TiMnSn2O8 in Immm / HSE03 / largest atomic spin magnetic moment 2.985 μ_B
NbW3 in Fm-3m / PET-OMAD-S (machine-learned potential) / bulk modulus 258 GPa
SrMgAg2Zn2 in P-3m1 / DFT-LDA / average DOS within approximately ±0.2 eV of the Fermi level 0.425 states/eV per atom
Ti3InGa2 in P4/mmm / DFT-LDA / average DOS within approximately ±0.2 eV of the Fermi level 0.723 states/eV per atom
NaC2O2 in C2/m / GGA-PBEsol / calculated band gap E_g 2.25 eV
ScBC in P63/mmc / HSE06 hybrid DFT / calculated band gap E_g 0.00 eV
ordered In0.4Ga0.4Al0.2As in I-4m2 / GGA-PBEsol / calculated minimum vertical band gap 0.245 eV
NaLi2VS2Se2 in Cmm2 / vdW-DF2 / formation energy -1.20 eV per atom
Ca3N2 in R-3c / PET-OMAD-S (machine-learned potential) / volume 17.7 Å³ per atom
Sn2PbSi in P-6m2, -2% uniaxial strain along [0001] / r2SCAN meta-GGA / volume 32.1 Å³ per atom
ScCuSe2 in P-3m1 / GGA-PBEsol / bulk modulus 88 GPa
ordered GaP0.75As0.25 in Pmm2 / r2SCAN meta-GGA / minimum optical phonon frequency ω_min at the Γ point (imaginary modes negative) 85.07 cm^-1 / lattice thermal conductivity at 300 K, averaged over x, y and z 48.48 W/(m K) / Tr(κ_L)/3 at 300 K with zero isotopic mass variance 50.39 W/(m K)
Co2FeGa in P4/mmm / TM / volume 11.3 Å³ per atom [observed: Co2FeGa (Fm-3m): volume 11.80 Å³/atom (diffraction)]
C11b Cr2Al in I4/mmm, under uniaxial strain of +2% in the [100] direction, other dimensions fixed / r2SCAN meta-GGA / mean distance to the closest neighbouring atom 2.460 Å / shortest Cr nearest-neighbour distance 2.374 Å / distance from Cr to its farthest first-shell neighbor 2.374 Å
Li2GaBS4 in I-4 / AFQMC / cohesion energy 4.123 eV per atom
MgLi2SiTe4 in I-42m, +2% uniaxial strain along [100], other dimensions held / HSE06 hybrid DFT / calculated minimum vertical band gap 2.249 eV
ordered In0.25Ga0.75P0.25Sb0.75 in P3m1 / GGA-PBEsol / volume 27.8 Å³ per atom
MnZn2CoSe4 in P-42m, [001] axis strained uniaxially by -0.75% / GGA-PBEsol (remark: doubtful) / average DOS within approximately ±0.2 eV of the Fermi level 0.560 states/eV per atom / degree of spin polarisation around E_F 99.99 % / largest atomic spin magnetic moment 3.322 μ_B / ΔE vs. the undeformed cell 0.051 meV/atom / uniaxial stress σ (positive in tension) -0.313 GPa
TaCu2Al in P4/mmm / SG4 (remark: without LO-TO splitting) / highest optical phonon frequency at Γ 352 cm^-1
Li2CuAsS4 in I-42m / HISS / m_e* 0.50 m₀
Cu7Ge in Fm-3m, +0.75% shear deformation between [110] and [001] / BEEF-vdW / calculated band gap E_g 0.00 eV
TaVMoRu in P4mm, +1% (100) biaxial strain / HSE06 hybrid DFT (remark: without LO-TO splitting) / highest optical phonon frequency at Γ 327 cm^-1
Zr8Pt2AgAu in I4/mmm, -2.4% (100) biaxial strain / MACE-MPA-0 (machine-learned potential) / volume 20.0 Å³ per atom
ordered K0.5Rb0.5NaSe in P4mm / PET-OMat-S+D3(BJ) (machine-learned potential) / formation energy -1.15 eV per atom
Ba2Pd in I4/mmm, same cell size and shape as Sr2Pd / r2SCAN meta-GGA / mean distance to the closest neighbouring atom 3.234 Å / ⟨d⟩ from the Ba site to its 9 NNs 3.528 Å
baddeleyite-type HfO2, [100] axis strained uniaxially by -1.2% / GGA-PBEsol / ΔE vs. the undeformed cell 1.271 meV/atom / uniaxial stress σ (positive in tension) -2.744 GPa
Pt2CuIn in Cmmm / rev-vdW-DF2 / formation energy -0.25 eV per atom
NBrCl in P-1 / DFT-LDA (remark: doubtful: it includes the strain energy of another functional's geometry) / formation energy -0.26 eV per atom
Ru4Al3Sn in Pmmm / GGA-PBEsol / formation energy -0.49 eV per atom
Cs3KPt2H4 in P-4m2 / HSE06 hybrid DFT / calculated minimum vertical band gap 2.606 eV
LaY3C8 in Immm / HSE06 hybrid DFT / calculated band gap E_g 0.00 eV
BiSeBr in P2_1/m, +3.38% shear deformation between [010] and [100] / rVV10 (remark: without LO-TO splitting) / highest optical phonon frequency at Γ 171 cm^-1 [observed: BiSeBr (Pnma): highest zone-centre phonon 180 cm⁻¹ (film, Raman)]